Simulation summary

crystal & space group & case & theory & remark & result & experiment \\
\hline
HfS$_{2}$ & P$\bar{3}$m1 & - & r2SCAN & - & average volume per atom 23.6 Å^3/atom & - \\
Gd$_{2}$CCl & P6$_{3}$/mmc & - & r2SCAN & - & largest local moment 7.03 Bohr magnetons; magnetic polarization J 2.11 T; Fermi-level spin polarization magnitude 21 %; energy of the lowest non-ferromagnetic order relative to the ferromagnetic state 8 meV per magnetic atom & - \\
Bi$_{3}$Mo$_{2}$AsO$_{12}$ & P1 & - & Boltzmann equation in r2SCAN & - & r2SCAN BTE coherent share of κ$_{lat}$ at room temperature 23.65 %; ratio of κ$_{L}$ in the most conductive direction to that in the least conductive at room temperature (Boltzmann transport, r²SCAN) 1.34; lattice contribution to the thermal conductivity along the least conducting axis at room temperature, calculated by solving the BTE with the r²SCAN functional 1.47 W/(m·K); mean phonon Γ/ω at room temperature (r2SCAN BTE) 3.24 %; directionally averaged lattice thermal conductivity κ$_{L}$ at room temperature from the r2SCAN phonon BTE 1.72 W/(m·K) & - \\
Ti$_{5}$CuGa$_{3}$ & P6$_{3}$/mcm & - & r2SCAN & - & bulk modulus 124 GPa & - \\
LiNbO3-type LiTaO$_{3}$ & - & - & r2SCAN+D4 & - & average volume per atom 10.4 Å^3/atom & volume = 10.57 Å³/atom (293 K, diffraction) \\
NaBaLaWO$_{6}$ & Pnnn & - & harmonic phonons in HSE06 (as a correction to r2SCAN's) & - & ω$_{max}$(Γ) (HSE06, no LO-TO splitting) 850 cm^-1; HSE06 most negative phonon frequency (0 if no imaginary modes) -44 cm^-1; lowest zone-center optical phonon frequency (HSE06, imaginary shown as negative) -44 cm^-1; HSE06-calculated lowest vibrational frequency among modes that double the unit cell (negative for an unstable mode) -14 cm^-1; upper limit of the phonon spectrum calculated with HSE06 850 cm^-1 & - \\
Cu$_{2}$CdSiTe$_{2}$S$_{2}$ & Fmm2 & - & HSE06 & - & calculated band gap E$_{g}$ 1.19 eV & - \\
NaCaSiO$_{3}$(OH) & P2$_{1}$ & - & r2SCANh & - & calculated lowest direct bandgap 6.12 eV; density ρ 2.81 g/cm³; decomposition energy ΔE$_{d}$ (compound minus competing phases) -8 meV atom⁻¹ & - \\
Sr$_{2}$Cu$_{3}$Ga$_{5}$ & Ibam & - & r2SCAN & - & shear modulus 35 GPa; elastic modulus (E) 90 GPa & - \\
Sc5In & Cmcm & - & PBEsol & the magnetic order is undecided & largest local moment 0.22 Bohr magnetons; magnetic polarization J 0.07 T; Fermi-level spin polarization magnitude 16 %; energy of the lowest non-ferromagnetic order relative to the ferromagnetic state 0.0 meV per magnetic atom & - \\
chalcopyrite AgAlS$_{2}$ & I$\bar{4}$2d & - & r2SCAN+rVV10 & - & shear modulus 19 GPa; elastic modulus (E) 52 GPa & - \\
Co$_{2}$ZnSn & Fm$\bar{3}$m & - & r2SCAN+rVV10 & - & average volume per atom 13.1 Å^3/atom & - \\
LiNbB$_{4}$ & P6/mmm & - & time-dependent r2SCAN & - & main EELS peak energy (TDDFT) 22.5 eV & - \\
Ba$_{4}$P$_{2}$O & P2$_{1}$/c & - & r2SCAN & - & bulk modulus 41 GPa & - \\
Sr$_{2}$La$_{2}$MgTi$_{3}$O$_{12}$ & P1 & - & G0W0 from r2SCAN & or more & maximum eigenvalue of the G0W0 electron effective mass tensor 50 m0 & - \\
Mg$_{14}$CdZnO$_{16}$ & P4/mmm & - & HSE06 & - & heat of formation -2.57 eV/atom & - \\
InTi3N2 & P63/mmc & spin-orbit: if heavy & phonons alone in r2SCAN, at 300 K & - & phonon-limited electrical resistivity at room temperature (r2SCAN, including any spin-orbit correction) 77.07 μΩ·cm; conduction-electron mean free path at room temperature calculated with r2SCAN plus any correction for spin-orbit interaction 2.6 nm & - \\
ErFe4B & P6/mmm & (11-21) surface & r2SCAN & - & surface energy σ 2.41 J m⁻² & - \\
ZnAlSbTe & R3m & - & r2SCAN & - & bulk modulus 52 GPa & - \\
NaSrHfTaO6 & Pc & - & MPB, on r2SCAN with the gap of HSE06 & - & shortest wavelength with anomalous dispersion in a waveguide 624 nm & - \\
wurtzite CdTe & - & - & TASK & - & calculated band gap E$_{g}$ 2.05 eV & CdTe (P63mc): band gap = 1.47 eV (film, UV-Vis absorption) \\
Sb2S3 & P21/c & - & HSE06 & - & calculated band gap E$_{g}$ 2.22 eV & Sb2S3 (orthorhombic, Pnma): band gap = 1.7 eV (300 K) \\
AlS & R3m & (0001)-oriented surface & r2SCAN+D4 & - & surface energy σ 0.11 J m⁻² & - \\
Ni$_{2}$FeSbO$_{6}$ & R3 & - & r2SCAN+U & - & heat of formation -1.51 eV/atom & - \\
Ca$_{6}$TiO$_{8}$ & Fm$\bar{3}$m & - & r2SCAN, at 300 K with vibrations & - & r2SCAN volume at room temperature including vibrational effects 14.11 Å^3/atom & - \\
GdVO4 & I41/amd & - & r2SCAN+U, with HSE06's ε∞ & - & static dielectric constant κ 11.3 & - \\
Tm$_{2}$SiO$_{5}$ & P2$_{1}$/c & - & r2SCAN & - & bulk modulus 116 GPa & - \\
ScSbTe$_{3}$ & Pnma & - & r2SCAN with independent particles and HSE06's gap, where absorption reaches 1 per μm & by direct transitions alone, 0.18 eV above the indirect gap & optical absorption edge taken at α = 1 μm⁻¹ 1.24 eV & - \\
Mo$_{2}$Te$_{3}$Se & P3m1 & - & r2SCAN+rVV10 & - & heat of formation -0.40 eV/atom & - \\
CaSc$_{2}$O$_{4}$ & Pnma & - & r2SCAN0 & - & calculated lowest direct bandgap 6.39 eV; density ρ 3.96 g/cm³; decomposition energy ΔE$_{d}$ (compound minus competing phases) -17 meV atom⁻¹ & density = 3.89 g/cm³ \\
Zr$_{6}$CoGa$_{2}$ & P$\bar{6}$2m & - & r2SCAN & - & net spin moment 0.16 μ_B/atom & - \\
CuIn$_{3}$Se$_{5}$ & C222$_{1}$ & temperature: 300 & Boltzmann equation in r2SCAN & - & directionally averaged lattice thermal conductivity κ$_{L}$ at room temperature from the r2SCAN phonon BTE 3.31 W/(m·K); lattice thermal conductivity along the least conductive direction at room temperature (r2SCAN) 2.77 W/(m·K); ratio of κ$_{L}$ in the most conductive direction to that in the least conductive at room temperature (Boltzmann transport, r²SCAN) 1.32; mean phonon Γ/ω at room temperature (r2SCAN BTE) 1.92 %; r2SCAN BTE coherent share of κ$_{lat}$ at room temperature 3.71 % & - \\